compound  space group  case  observed  theory  remark  result
YSbO3  Pnma, no. 62  -  -  HSE06  -  calculated minimum vertical gap between the valence and conduction bands 3.85 eV; calculated electronic band gap Eg with SOC included 3.45 eV
Rb2K4CdP2Te  R-3m  -  -  HSE06  -  calculated minimum vertical gap between the valence and conduction bands 1.71 eV; calculated electronic band gap Eg with SOC included 1.54 eV
PbCrO4  I41/amd  -  PbCrO4 (monazite, monoclinic P21/n, P21/c): band gap 2.3 eV (optical absorption)  HSE06  -  calculated minimum vertical gap between the valence and conduction bands 2.68 eV
BaPrZnSbO6  R3  -  -  HSE06  4f levels left out  calculated minimum vertical gap between the valence and conduction bands 4.01 eV; calculated electronic band gap Eg with SOC included 3.96 eV
MnAlSi  Pnma, no. 62  -  -  HSE06  -  calculated minimum vertical gap between the valence and conduction bands 2.21 eV
MgGa2S4 (magnesium gallium sulfide)  I-4, no. 82  -  -  r2SCANh  -  calculated minimum vertical gap between the valence and conduction bands 4.03 eV; calculated electronic band gap Eg with SOC included 4.01 eV; crystal density 3.13 g/cm^3; formation energy ΔEcp relative to the most competing phases 5 meV/atom
C12H8N4S2  P2_1/c, no. 14  -  -  HSE06+D3  -  calculated minimum vertical gap between the valence and conduction bands 1.47 eV; crystal density 1.61 g/cm^3
Sr2YBiSe5  C2/m, no. 12  ISPIN = 1  -  r2SCAN  -  calculated minimum vertical gap between the valence and conduction bands 2.31 eV
GdNbSiN4  Pna2_1, no. 33  -  -  r2SCAN  -  calculated minimum vertical gap between the valence and conduction bands 2.52 eV
LaYTiO5  Pnma, no. 62  -  -  r2SCAN+rVV10  -  calculated minimum vertical gap between the valence and conduction bands 4.00 eV
Ca4SnO5  P-3m1, no. 164  -  -  r2SCAN  -  calculated minimum vertical gap between the valence and conduction bands 1.87 eV
wurtzite-derived magnesium germanium nitride  -  -  MgGeN2 (Pna21): band gap 4.28 eV (film, optical transmittance)  HSE06  -  calculated minimum vertical gap between the valence and conduction bands 4.18 eV; calculated electronic band gap Eg with SOC included 4.18 eV
LiSc2Cr3O6(CO3)2  P-1, no. 2  -  -  HSE06  -  calculated minimum vertical gap between the valence and conduction bands 4.62 eV
Zn4O2NF  P2_1/m, no. 11  -  -  HSE06  -  calculated minimum vertical gap between the valence and conduction bands 2.34 eV
B3AsP2  Imm2  -  -  HSE06  -  calculated minimum vertical gap between the valence and conduction bands 2.56 eV
CoGeNS2  C2/m  -  -  r2SCAN+rVV10  -  calculated minimum vertical gap between the valence and conduction bands 0.75 eV
orthorhombic SrPbO3  Pnma  -  band gap 1.76 eV (optical)  HSE06  -  calculated minimum vertical gap between the valence and conduction bands 1.38 eV; calculated electronic band gap Eg with SOC included 1.36 eV
BiSb2Se5  Pnnm  -  -  r2SCAN+rVV10  -  calculated minimum vertical gap between the valence and conduction bands 1.01 eV
Sr4Y2(Se2)(P2Se6)Se4  P2_1, no. 4  -  -  r2SCAN  -  calculated minimum vertical gap between the valence and conduction bands 1.58 eV
Ge5OSe4  C2, no. 5  -  -  r2SCAN+rVV10  -  calculated minimum vertical gap between the valence and conduction bands 0.07 eV
BaPdAl2O5  C2, no. 5  -  -  HSE06  -  calculated minimum vertical gap between the valence and conduction bands 2.31 eV; crystal density 4.80 g/cm^3
SrPtS2  Cmcm, no. 63  -  -  HSE06  -  calculated minimum vertical gap between the valence and conduction bands 1.45 eV
Mg9N2Te6  Fm-3m, no. 225  -  -  r2SCAN+rVV10  -  calculated minimum vertical gap between the valence and conduction bands 1.84 eV
Rb6MgGe8  Fmm2, no. 42  -  -  HSE06  -  calculated minimum vertical gap between the valence and conduction bands 1.63 eV; calculated electronic band gap Eg with SOC included 1.63 eV; crystal density 3.55 g/cm^3; formation energy ΔEcp relative to the most competing phases -16 meV/atom
Ca2SbN3  C2/m, no. 12  -  -  HSE06  -  calculated minimum vertical gap between the valence and conduction bands 2.32 eV
MgSc2TaS6  Imma, no. 74  -  -  r2SCAN  -  calculated minimum vertical gap between the valence and conduction bands 0.54 eV
RbKBa5MgFe4W2O19  P63mc  -  -  HSE06  -  calculated minimum vertical gap between the valence and conduction bands 3.46 eV
Ca3PaHf3TaO14  R-3m, no. 166  -  -  HSE06  -  calculated minimum vertical gap between the valence and conduction bands 4.59 eV
Co2Sb2O5  Pbam, no. 55  -  -  r2SCAN+U+rVV10  -  calculated minimum vertical gap between the valence and conduction bands 1.77 eV
SeI2O6  C2/c, no. 15  -  -  HSE06  -  calculated minimum vertical gap between the valence and conduction bands 3.25 eV
Sc2NbO5  P-1, no. 2  -  -  r2SCAN  -  calculated minimum vertical gap between the valence and conduction bands 0.58 eV
LiBe4H5(BH4)4  P4/nmm, no. 129  -  -  r2SCAN  -  calculated minimum vertical gap between the valence and conduction bands 5.74 eV